Calculated properties

KNdP$_{4}$O$_{12}$ (potassium neodymium tetraphosphate) [P2$_{1}$] by r2SCAN0 => volume per atom 14 Å^3/atom [measured: volume 13.72 Å³/atom (diffraction)]
Mo$_{8}$O$_{24}$Sr [Pm$\bar{3}$] by r²SCAN => volume per atom 13 Å^3/atom
HfNa$_{2}$S$_{3}$ [Fddd] by HSE => volume per atom 21 Å^3/atom
BaSr2Ti2VN6 [P21/m] by GGA-PBEsol => volume per atom 14 Å^3/atom
ordered Sn$_{0.5}$Ge$_{0.5}$O$_{2}$ [P2/c] by r2SCAN+rVV10 => volume per atom 10 Å^3/atom
Mg$_{2}$Se$_{4}$W [Cm] by r2SCAN+rVV10 => volume per atom 22 Å^3/atom
Cu$_{3}$FS [P2$_{1}$3] by r2SCAN+rVV10 => volume per atom 14 Å^3/atom
WCoPt2 [I4/mmm] by revTPSS => volume per atom 14 Å^3/atom